First-principles data

Within GGA-PBEsol, ordered Ga₀.₈Al₀.₂As (space group Cm) (remark: doubtful: it relaxed to a cell whose proportions differ from the given one's by over 8%) is found to have a harmonic mean of the directional hole effective masses of 0.091 m_e, a Hill shear modulus of 41.33 GPa, a VRH Young's modulus of 103.9 GPa, a c11 of 133.8 GPa and a c12 of 44.14 GPa.
KNaTeO₃ (space group P3) was studied in r²SCAN, where its harmonic mean of the directional hole effective masses equals 1.976 m_e.
Within r2SCAN+rVV10, 3R-MoSe₂ is found to have a harmonic mean of the directional hole effective masses of 0.914 m_e. In experiments on MoSe2 (P63/mmc), the hole mass is 0.6 m_e (monolayer, 80 K, micro-ARPES).
WSSe (space group R3m) was studied in LDA, where its harmonic mean of the directional hole effective masses equals 0.708 m_e.
ordered Ba₀.₅Sr₀.₅ZrO₃ (space group I4̄2m) was studied in r²SCAN (remark: doubtful), where its harmonic mean of the directional hole effective masses equals 2.304 m_e.
Within PW91, Al2AsSb (space group Pmn21) (remark: doubtful) is found to have a harmonic mean of the directional hole effective masses of 0.345 m_e.
An atomically thin sheet of BiSbTe₃ (space group P2/m) (layer number N = 1) was studied in r2SCAN+D4 (remark: doubtful), where its harmonic mean of the directional hole effective masses equals 0.264 m_e.
Within rVV10, an atomically thin sheet of MoTe₄Br (space group P1̄) (layer number N = 1) (remark: doubtful) is found to have a harmonic mean of the directional hole effective masses of 0.912 m_e.
Si₃Ge₂Sn (space group Imm2) was studied in GGA-PBE (remark: doubtful: the gap is so narrow that the bands may be inverted), where its harmonic mean of the directional hole effective masses equals 0.092 m_e.
Within LDA, Sb2Se3 (space group Pnma) is found to have a harmonic mean of the directional hole effective masses of 0.401 m_e.
Within GGA-PBEsol, ordered Mg₀.₂Zn₀.₈O (space group Cm) is found to have a harmonic mean of the directional hole effective masses of 0.560 m_e.
Within GGA-PBEsol, CaBe₂CS (space group P3m1) is found to have a harmonic mean of the directional hole effective masses of 0.493 m_e.